How well do first-principles methods describe 1T-PdTe2?

Lattice constant c: experiment: 5.13 Å (X-ray diffraction); 5.132 Å (merenskyite); 5.132 Å (CdI2 type, 300 K, powder XRD refinement); 5.113 Å (113 K, diffraction) | calculated: r2SCAN+rVV10 5.161 Å; r2SCAN 5.239 Å; PBE0 5.212 Å; r2SCAN-L 5.321 Å; PBE 5.205 Å; LDA 5.037 Å; HSE06 5.114 Å; r2SCAN+D4 5.174 Å; r2SCANh 5.257 Å; optB88-vdW 5.237 Å; revPBE 5.277 Å; r2SCAN+D3(BJ) 5.137 Å; PBEsol 5.074 Å; B3LYP 5.747 Å
Melting point: experiment: 740 °C, or 1013 K (CdI2 type) | calculated: r2SCAN 909.8 K
Debye temperature: experiment: 202 K (trigonal CdI2 type, single crystal, calorimetric, thermal relaxation calorimetry); 207 K (CdI2-type 1T, single crystal, calorimetric, specific heat) | calculated: PBE+D3(BJ) 225.1 K; r2SCAN+rVV10 207 K; optB88-vdW 191.5 K; PBEsol 221.9 K; HSE06+D3(BJ) 202.6 K; r2SCAN+D3(BJ) 213.9 K; PET-OMAD-S (machine-learned potential) 211.8 K; rVV10 189.7 K